| Compound | Symmetry | Functional | Result | experiment |
|---|---|---|---|---|
| Ca₁₃Mg₈Te₇O₄₂ | R3 | r2SCAN meta-GGA | highest longitudinal piezoelectric stress constant 4.25 C/m2; largest d33 over all crystal orientations 30.6 pC/N; g33,max 66.6 mV m/N; largest shear component of the piezoelectric tensor dij 27.9 pC/N; hydrostatic charge constant (dh) 18.9 pC/N; largest squared coupling factor of the longitudinal thickness mode 24.8 % | - |
| zinc bromide (ZnBr₂) | P4₁2₁2 | r2SCAN meta-GGA | volume 30.6 Å³ per atom | ZnBr2 (I41/acd): volume = 29.42 Å³/atom (diffraction) |
| Chevrel-phase LuMo₆Se₈ | - | r2SCAN meta-GGA | ⟨ε2^inter⟩ (λ = 800–2500 nm) 3.8; ⟨σ_abs⟩/V over the 700–1350 nm band for a small sphere in H₂O 1.3 μm² per μm³; ⟨σ_abs⟩/V over the 400–700 nm band for a small sphere in H₂O 7.0 μm² per μm³ | - |
| Li₂SO₄·H₂O | P1 | r2SCAN meta-GGA | E_form -1.73 eV atom⁻¹ | Li2SO4(H2O) (monoclinic, P21): formation enthalpy = -1734 kJ/mol, or -1.797 eV/atom |